Task: estimate the PBEsol result for NiCo2Fe (space group P-6m2, hexagonal).
Answer: calculated bandgap 0.0 eV

Task: estimate the PBEsol result for Hf6BSnSi (space group P-6, hexagonal) (lattice parameters set to Ti6BSnSi values).
Answer: average DOS within approximately ±0.2 eV of the Fermi level 0.609 states/eV per atom

Q: What does PBEsol give for TaNb3N4 (space group R-3m)?
A: The calculated bandgap is 0.0 eV.

Task: estimate the r2SCAN0 result for NiPtHf2Ge2 (space group P-4m2, tetragonal) (+2% equibiaxial strain in (001)).
Answer: calculated bandgap 1.3 eV

Task: estimate the PBE result for Ti2MgBaO6 (space group Pmm2, orthorhombic).
Answer: total (electronic + ionic) dielectric constant 16

Q: What does PBEsol give for ZnMgTe2 (space group Cm, monoclinic)?
A: The harmonic mean of the directional hole effective masses is 0.311 m_e.

Q: What does MACE-MPA-0 (machine-learned potential) give for CrNbCN (space group P3m1, trigonal)?
A: The lowest optical phonon frequency at Γ (imaginary shown as negative) is 153.8 cm^-1.

Task: estimate the LDA result for PtHfSi2 (space group Pmmm, orthorhombic).
Answer: average DOS within approximately ±0.2 eV of the Fermi level 0.505 states/eV per atom and average band velocity magnitude at EF 5.664 10⁵ m/s

Q: What does LDA give for NbOCl3 (space group P-421m, tetragonal)?
A: The calculated lowest direct bandgap is 2.833 eV.

Q: What does GFN1-xTB (tight binding) give for a two-dimensional (2D) nanosheet of MoWSe4 (+3.6% in-plane uniaxial strain perpendicular to the shortest lattice vector, other dimensions fixed)?
A: The strain energy per atom is 10.90 meV per atom and the 2D uniaxial stress σ (positive in tension) is 2.905 N/m.

Q: What does PBE give for CuCo7Nb4 (space group P2/m, monoclinic)?
A: The average DOS within approximately ±0.4 eV of the Fermi level is 1.525 states/eV per atom.

Task: estimate the TPSS result for PtCoFe2 (space group Cmmm, orthorhombic) (remark: doubtful: it includes the strain energy of another functional's geometry).
Answer: E_f 0.0 eV per atom

Task: estimate the vdW-DF-cx result for SnRe3S4Se4 (space group Pmm2, orthorhombic).
Answer: cell volume per atom 20 Å³/atom

Q: What does PET-OMAD-S+D3(BJ) (machine-learned potential) give for TiZrCl8 (space group P2, monoclinic)?
A: The lowest optical phonon frequency at Γ (imaginary shown as negative) is 46.85 cm^-1.

Q: What does r²SCAN give for Ge2ZrHfO6 (space group Amm2, orthorhombic)?
A: The harmonic mean of the directional hole effective masses is 0.804 m_e.

Task: estimate the PBE result for BaTiO3 (space group C2221) (+0.8% biaxial strain in the (001) plane).
Answer: me* 0.71 m_e
When unstrained BaTiO3 (P4mm) is measured, the electron mass is 6.5 m_e.

Q: What does HSE06@PBE give for Pb2CaMoO6 (space group Fm-3m)?
A: The calculated lowest direct bandgap is 3.494 eV.

Q: What does HSE06@PBE give for Zn3MgO4 (space group Pmm2, orthorhombic) (10 GPa)?
A: The calculated lowest direct bandgap is 3.197 eV.
In the lab, Zn3MgO4 (alloy, P63mc) shows a band gap of 3.83 eV (film, optical absorption).

Q: What does PET-OMat-S (machine-learned potential) give for Ni3Fe (space group Pmmm, orthorhombic)?
A: The cell volume per atom is 11 Å³/atom.
In the lab, Ni3Fe (Pm-3m) shows a volume of 11.14 Å³/atom (diffraction).

Task: estimate the vdW-DF result for h-BN (space group P63/mmc, hexagonal) (+3% biaxial strain parallel to (0001), zero out-of-plane strain) (remark: doubtful).
Answer: harmonic mean of the directional hole effective masses 1.101 m_e

Q: What does PBEsol give for Zn4CdS5 (space group R3m, rhombohedral) (-1% uniaxial deformation along [0001])?
A: The cell volume per atom is 20 Å³/atom.

Task: estimate the MACE-MPA-0 (machine-learned potential) result for Zr3Sn3N8 (space group Imm2, orthorhombic).
Answer: lowest optical phonon frequency at Γ (imaginary shown as negative) 29.27 cm^-1

Q: What does PBE give for In2Sc3N5 (space group I4/mmm, tetragonal) (remark: without LO-TO splitting)?
A: The highest phonon wavenumber at q = 0 (without LO–TO splitting) is 597 cm^-1.

Q: What does PBEsol give for CsCl-type RuSc (+3% biaxial strain parallel to (111), zero out-of-plane strain)?
A: The average DOS within approximately ±0.2 eV of the Fermi level is 0.988 states/eV per atom, the average band velocity magnitude at EF is 4.903 10⁵ m/s, the strain energy per atom is 28.02 meV per atom and the average in-plane stress (tensile positive) is 9.000 GPa.

Q: What does PBEsol give for NbCrN2 (space group P-6m2, hexagonal) (ferromagnetic order)?
A: The net magnetic moment μ is 0.1 μ_B/atom.

Task: estimate the GFN1-xTB (tight binding) result for GaAs.
Answer: cell volume per atom 24 Å³/atom
Experiment gives it a volume of 22.59 Å³/atom (diffraction).

Q: What does r²SCAN give for AlGa3O6 (space group R-3)?
A: The me* is 0.29 m_e.

Task: estimate the LDA result for W3Ni (space group Fm-3m, cubic).
Answer: calculated bandgap 0.0 eV

Task: estimate the PBE result for rutile SnO2 (4.5 GPa).
Answer: harmonic mean of the directional hole effective masses 1.425 m_e

Task: estimate the GFN1-xTB (tight binding) result for Mo3WS5Se3 (space group Pm, monoclinic) (shear strain of +2.25% between the [010] and [001] directions) (remark: doubtful: it relaxed to a cell whose proportions differ from the given one's by over 8%).
Answer: lowest optical phonon frequency at Γ (imaginary shown as negative) 18.57 cm^-1

Q: What does PBE+D3(BJ) give for Tl2Ga2Se3Te (space group P3m1)?
A: The E_f is -0.3 eV per atom.

Q: What does MS2 give for SnGe4STe4 (space group R3m, rhombohedral) (+1.5% uniaxial deformation along [11-20]) (remark: doubtful)?
A: The harmonic mean of the directional hole effective masses is 0.125 m_e.